[r²SCAN] Lu3Pt2Ga9 [Imm2]: average volume per atom = 18.1 Å^3/atom
[r²SCAN] B3C4Lu4 [No. 12]: average volume per atom = 12.5 Å^3/atom
[r²SCAN] AlPd2Y2 [No. 71]: average volume per atom = 20.9 Å^3/atom
[r²SCAN] O2SSc2 [No. 164]: average volume per atom = 13.5 Å^3/atom [observed: O2SSc2 (P63/mmc): volume = 13.43 Å³/atom (diffraction)]
[r²SCAN] Sc2MnH6 [Fm-3m]: average volume per atom = 7.6 Å^3/atom
[r²SCAN] BaSb2Zn [No. 62]: average volume per atom = 30.7 Å^3/atom
[r2SCAN+rVV10] GeLa3N [No. 221]: average volume per atom = 25.1 Å^3/atom
[r2SCANh] ilmenite-type AgO3Sb: average volume per atom = 13.7 Å^3/atom [observed: AgO3Sb (Fd-3m): volume = 13.44 Å³/atom (298 K, diffraction)]